1. h-boron nitride (#194), +3.38% shear, axes [11-20] and [1-100]: rev-vdW-DF2 (remark: doubtful) hole mass (harmonic mean over directions) 0.961 m_e
2. rhombohedral HfVCSi (#160), under 20 GPa: WC (remark: doubtful: the smearing may have much effect on the result) net magnetic moment 0.00 μB per atom
3. MoPO5 (P4/n, tetragonal): PBEsol calculated band gap 0.55 eV
4. tetragonal MgZr<sub>2</sub>N<sub>3</sub>I (#123): PBE density of states within about 0.2 eV of the Fermi level 0.223 states/eV per atom
5. rhombohedral Ti<sub>4</sub>C<sub>3</sub>N (#166), (0001) biaxial strain, ε = +0.75%: MACE-MPA-0 (machine-learned potential) energy relative to the unstrained cell 2.020 meV/atom, mean in-plane stress, positive in tension 4.280 GPa
6. Cs4HgNi3F12 (R-3m): HSE03 largest spin moment on one atom 1.775 μB
7. cubic calcium selenide (CaSe) (#225), same cell size and shape as PbSe: r2SCAN mean electron effective mass 0.45 electron masses
8. tetragonal Nb<sub>2</sub>Ti<sub>3</sub>N<sub>5</sub> (#139): r2SCAN volume 10.1 Å³ per atom
9. monoclinic ordered AlP<sub>0.25</sub>Sb<sub>0.5</sub>As<sub>0.25</sub> (#6): PBEsol density 3.768 g/cm³, mean distance to the nearest neighbour 2.470 Å, lattice constant a 5.837 Å, lattice constant b 4.147 Å, lattice constant c 8.327 Å, β of the conventional cell 90.02 °
10. tetragonal CdSn<sub>5</sub>O<sub>6</sub> (#99), same cell size and shape as MgSn<sub>5</sub>O<sub>6</sub>: r2SCAN+D3(BJ) density of states within about 0.4 eV of the Fermi level 0.141 states/eV per atom
11. tetragonal Fe<sub>3</sub>PtCo (#99): PBE volume 12.7 Å³ per atom
12. alpha-manganese sulfide, same cell size and shape as MnSe: PBEsol (remark: doubtful) net magnetic moment 2.36 μB per atom
13. trigonal CaMn<sub>2</sub>SbBi (#156), uniaxial strain ∥ [11-20]: +0.8%: PBEsol net magnetic moment 0.00 μB per atom
14. orthorhombic ordered Ba<sub>0.5</sub>Sr<sub>0.5</sub>TiO<sub>3</sub> (#25), uniaxial strain ∥ [001]: +2.4%: r2SCAN mean electron effective mass 0.76 electron masses
15. monoclinic manganese phosphorus trisulfide (MnPS<sub>3</sub>) (#12), +2.4% biaxial strain parallel to (001), zero out-of-plane strain: optB88-vdW largest spin moment on one atom 4.293 μB, energy relative to the unstrained cell 9.689 meV/atom, mean in-plane stress, positive in tension 3.002 GPa [experiment: unstrained MnPS3 (monoclinic layered, antiferromagnetic, C2/m): ordered moment = 4.43 μB (for Mn, neutron powder diffraction)]
16. PdPtGeSi (Pm), -3.6% uniaxial strain along [001]: PBE density of states within about 0.4 eV of the Fermi level 0.284 states/eV per atom, energy relative to the unstrained cell 10.50 meV/atom, uniaxial stress, positive in tension -5.907 GPa
17. monoclinic Ti<sub>2</sub>VCN<sub>2</sub> (#12), (100) biaxial strain, ε = -0.5%: GFN1-xTB (tight binding) energy relative to the unstrained cell 0.293 meV/atom, mean in-plane stress, positive in tension -2.155 GPa
18. Zr2HfSiO8 (Cmmm), on the lattice of Zr2TiSiO8: PBE hole mass (harmonic mean over directions) 2.162 m_e
19. tetragonal CoAgAl<sub>2</sub> (#123): r2SCAN (remark: doubtful) mean Fermi velocity 8.512 10⁵ m/s
20. ScCoSi (Pnma): PBE volume 14.6 Å³ per atom
21. tetragonal Fe<sub>4</sub>Co<sub>3</sub>Pt (#123): LAK density of states within about 0.2 eV of the Fermi level 0.395 states/eV per atom, spin polarisation near the Fermi level -39.52 %, largest spin moment on one atom 3.199 μB
22. cubic PbSn (#221): PW91 density of states within about 0.2 eV of the Fermi level 0.637 states/eV per atom, mean Fermi velocity 12.13 10⁵ m/s
23. hcp scandium: PET-OMAD-S (machine-learned potential) (remark: without LO-TO splitting) highest zone-center phonon frequency 190 cm⁻¹ [experiment: highest zone-centre phonon = 230.5 cm⁻¹ (inelastic neutron scattering)]
24. Heusler MnNi<sub>2</sub>Ge (#225): SevenNet-0 (machine-learned potential) volume 12.2 Å³ per atom